DFT results

We ran PBEsol on wurtzite GaAs (P6_3mc, #186) and found that its lattice parameter a is 3.992 Å, its c lattice constant is 6.570 Å, its theoretical density is 5.298 g/cm3, its ⟨d_NN⟩ is 2.449 Å and its Ga–neighbour distance averaged over the 4 closest atoms is 2.451 Å. Measurements on it find a = 3.989, c = 6.564 Å (powder). Measurements on GaAs (F-43m) find a density of 5.32 g/cm³ (semi-insulating).
We ran PBE on zinc-blende ZnSe and found that its lattice parameter a is 5.740 Å. Measurements on it find a = 5.669 Å (cubic).